Crystal & Symmetry & Method & Remark & Calculated E_g [eV] & expt. \\
\hline
ScMnO4 & I4_1/amd & r2SCAN+U & - & 1.44 & - \\
AgCs2TeBr6 & I4/mmm & HSE06 hybrid DFT & - & 0.00 & - \\
Be2CaN2 & I4/mcm & r2SCANh & - & 3.63 & - \\
Ni3O6H2 & P-1 & r2SCAN meta-GGA & - & 0.40 & - \\
MnCdBi2O6 & R3 & HSE06 hybrid DFT & - & 2.06 & - \\
AlZnPt2 & P4/mmm & r2SCAN meta-GGA & - & 0.00 & - \\
InBiBa2Te5 & Cmc2_1 & HSE06 hybrid DFT & - & 1.39 & - \\
VO & Cmcm & r2SCAN+U & - & 2.43 & - \\
Cs2CaCl4 & I4/mmm & r2SCAN+rVV10 & - & 5.75 & - \\
strontium titanate & R-3 & r2SCANh & - & 5.09 & SrTiO3 (perovskite, Pm-3m): band gap = 3.25 eV (ellipsometry) \\
InLiK2Sb2 & Ibam & HSE06 hybrid DFT & - & 0.98 & - \\
Cs2SbBr6Cl & Fm-3m & HSEsol & - & 1.00 & - \\
Zr3Se2S4 & P3m1 & HSE06 hybrid DFT & - & 1.27 & - \\
Lu3CuSiS7 & P63 & r2SCANh & - & 3.08 & - \\
Ag2ZnF4 & I4/mmm & HSE06 hybrid DFT & - & 2.98 & - \\
kesterite-type ZnCu2GeTe4 & - & HSE06 hybrid DFT & - & 0.55 & - \\
ZnLu2SrO5 & Immm & HSE06 hybrid DFT & - & 4.29 & - \\
V2LiSiO6 & C2 & r2SCAN+U & - & 1.15 & - \\
AcAlTeO6 & P312 & HSE06 hybrid DFT & - & 5.32 & - \\
Er2Ba3O6 & Cmce & r2SCAN meta-GGA & 4f levels left out & 2.96 & - \\
Rb2CuP3S9 & P1 & HSEsol & - & 3.31 & - \\
PdCs3Sb & Cmcm & HSE06 hybrid DFT & - & 0.18 & - \\
Ac2MnNiO6 & Fm-3m & PBE+U & - & 1.11 & - \\
K5ScS4 & I-4 & HSE06 hybrid DFT & - & 2.98 & - \\
6R-calcium disilicide & - & r2SCAN meta-GGA & - & 0.00 & band gap = 0 eV (6-layer polytype, metallic, no gap) \\
Li8Bi2PdO10 & C2/m & HSE06 hybrid DFT & - & 2.57 & - \\
zinc sulfate & I-4 & evGW0 & - & 8.92 & - \\
iodine pentoxide & P2_1 & HSE06 hybrid DFT & - & 3.76 & - \\
Mg2TlNaF6 & P4/mmm & HSE06 hybrid DFT & - & 5.65 & - \\
Cr2CuF8 & P2_1/c & r2SCAN+U & - & 1.99 & - \\
BOI & Pmn2_1 & DFT (PBE) & - & 4.15 & - \\
PdNa2H2 & I4/mmm & HSE06 hybrid DFT & - & 0.00 & - \\